DFT results

When TiNbSi4 (F222) is calculated with DFT (PBEsol), the mass density is 4.958 g/cm³, the mean nearest-neighbour distance is 2.538 Å, the a-axis lattice constant is 4.783 Å, the b-axis lattice constant is 8.251 Å, the lattice constant c is 8.592 Å and the average distance from the Nb site to its 10 nearest neighbors is 2.685 Å.
When La3CoNi2 (Pnma) is calculated with DFT (PBE), the largest local magnetic moment (spin contribution) is 0.000 μB.
We ran MACE-MPA-0 (machine-learned potential) on MoBaO2S (P4/mmm) and found that its elastic stiffness constant C44 is 29.87 GPa, its Poisson's ratio (Voigt–Reuss–Hill average) is 0.275, its polycrystalline P-wave velocity is 5.269 km/s, its v_t (polycrystal) is 2.935 km/s and its Debye temperature from elastic constants is 371.6 K.
We ran PET-OMAD-S+D3(BJ) (machine-learned potential) on AlBNSb (P-6m2) (remark: doubtful: it relaxed to a cell whose proportions differ from the given one's by over 8%) and found that its mean atomic volume is 18.0 Å³ per atom.
We ran PBE+D3 on Ga4TeSe2S (P3m1) and found that its hole effective mass (harmonic mean over directions) is 0.261 m_e.
We ran PET-OMat-S (machine-learned potential) on HfSi5C3Ge3 (Pm) and found that its heat of formation is 0.24 eV per atom.
When Pb3SSe2 (C2/m) (under biaxial strain of +1.2% in the (001) plane) is calculated with DFT-LDA, the mean atomic volume is 26.5 Å³ per atom.
When half-Heusler MnNiSb is calculated with r2SCAN meta-GGA, the lowest optical-branch frequency at the BZ center (negative for an imaginary mode) is 180.7 cm^-1.
When Mn2PBr (P-6m2) is calculated with rev-vdW-DF2, the mass density is 4.335 g/cm³, the mean nearest-neighbour distance is 2.312 Å, the a-axis lattice constant is 3.854 Å, the lattice constant c is 19.73 Å and the mean radius of the first coordination shell around the manganese site is 2.324 Å.
We ran MACE-MPA-0 (machine-learned potential) on Li8O3S (P-42m) and found that its lowest optical-branch frequency at the BZ center (negative for an imaginary mode) is -143.0 cm^-1.
When In6Sb5N (P31m) is calculated with MACE-MPA-0 (machine-learned potential) (remark: without LO-TO splitting), the highest optical phonon frequency at Γ is 393 cm^-1.
We ran r2SCAN meta-GGA on Y4IrCuZn2 (R-3m) and found that its heat of formation is -0.51 eV per atom.
In experiments on In (I4/mmm), the C11 is 45.35 GPa (tetragonal, single crystal, 300 K, adiabatic), the C12 is 40 GPa (single crystal), the C13 is 41.51 GPa (tetragonal, single crystal, 300 K, adiabatic), the C33 is 44.6 GPa (tetragonal, In type) and the C44 is 6.51 GPa (single crystal, 300 K). When body-centered tetragonal In is calculated with PET-OMat-S (machine-learned potential) (remark: doubtful), the elastic stiffness constant C11 is 43.36 GPa, the elastic stiffness constant C12 is 35.28 GPa, the elastic stiffness constant C13 is 35.14 GPa, the elastic stiffness constant C33 is 43.14 GPa and the elastic stiffness constant C44 is -0.08 GPa.
We ran SCAN on cubic CsPbBr3 (Pm-3m) (-2% biaxial strain in the (111) plane) and found that its theoretical band gap E_g is 1.80 eV.
When Al2ScN3 (P63mc) (using the GaAl2N3 cell parameters) is calculated with r2SCAN meta-GGA, the theoretical lowest direct bandgap is 3.582 eV.
When NiPtRu2Si8 (R3m) is calculated with SevenNet-l3i5 (machine-learned potential), the heat of formation is -0.42 eV per atom.
When Pb2STe (Pm) is calculated with DFT (PBEsol), the mean atomic volume is 30.9 Å³ per atom.
As measured, unstrained C (diamond, Fd-3m) has a highest zone-centre phonon of 1332 cm⁻¹ (single crystal, T2g, Raman). When rhombohedral graphite (C) (R-3m) (under biaxial strain of +2% in the (0001) plane) is calculated with GFN1-xTB (tight binding) (remark: without LO-TO splitting), the highest optical phonon frequency at Γ is 1376 cm^-1.
When TiNbTa4C4 (C2/m) is calculated with DFT (PBE), the heat of formation is -0.73 eV per atom.
In experiments on PbSe (Fm-3m), the smallest direct gap is 0.29 eV (rocksalt, 300 K, direct). We ran HSE06 hybrid DFT on rock-salt PbSe (Fm-3m) and found that its theoretical lowest direct bandgap is 0.650 eV.
Measurements on AlAs (F-43m) find a volume of 22.67 Å³/atom (diffraction). When AlAs is calculated with GFN1-xTB (tight binding), the mean atomic volume is 21.7 Å³ per atom.
When Sn2Cu3Ag3 (Pm) is calculated with DFT (PBEsol), the average DOS within approximately ±0.2 eV of the Fermi level is 0.252 states/eV per atom.
Experiment gives InSe (Fm-3m) a bulk modulus of 51.2 GPa (rock-salt, high-pressure phase, extrapolated to zero pressure, powder XRD). When rock-salt InSe (Fm-3m) is calculated with r2SCAN+D3(BJ)-ATM+SOC, the bulk modulus is 60 GPa.
When AlAuTe2 (R-3m) is calculated with DFT (PBE), the lowest optical-branch frequency at the BZ center (negative for an imaginary mode) is 50.51 cm^-1.
We ran Stillinger-Weber (force field) on HgZnTe2 (R3m) (+1.2% biaxial strain in the (11-20) plane) (remark: without LO-TO splitting) and found that its highest optical phonon frequency at Γ is 263 cm^-1.
When WMoO6 (P4/nmm) is calculated with DFT (PBE), the mean atomic volume is 14.4 Å³ per atom.
We ran GFN1-xTB (tight binding) on C7Si (P3m1) and found that its isotropic shear modulus μ (Hill approximation) is 317.7 GPa, its VRH Young's modulus is 752.7 GPa, its elastic stiffness constant C11 is 841.5 GPa, its elastic stiffness constant C12 is 143.2 GPa, its elastic stiffness constant C13 is 153.1 GPa and its elastic stiffness constant C33 is 1012 GPa.
We ran r2SCAN meta-GGA on Pb4S2SeTe (R3m) and found that its theoretical lowest direct bandgap is 0.840 eV.
When Pb2GeSe3 (P-3m1) ([0001]–[1-100] shear strain: +1.2%) is calculated with DFT (PBE), the total energy per atom referenced to zero strain is 0.551 meV per atom and the shear stress component is 0.535 GPa.
We ran DFT (PBE) on NbZr2HfO8 (P-4m2) (under biaxial strain of -3% in the (110) plane) (remark: doubtful) and found that its average DOS within approximately ±0.4 eV of the Fermi level is 0.246 states/eV per atom.
When cubic perovskite SrNbO3 (Pm-3m) (+1% biaxial strain in the (001) plane) is calculated with WC, the average DOS within approximately ±0.2 eV of the Fermi level is 0.242 states/eV per atom, the total energy per atom referenced to zero strain is 3.044 meV per atom and the mean in-plane stress (negative in compression) is 3.747 GPa.
We ran DFT-LDA on HfWS3Te (P3m1) (pressurized to 2 GPa) and found that its average DOS within approximately ±0.2 eV of the Fermi level is 0.414 states/eV per atom.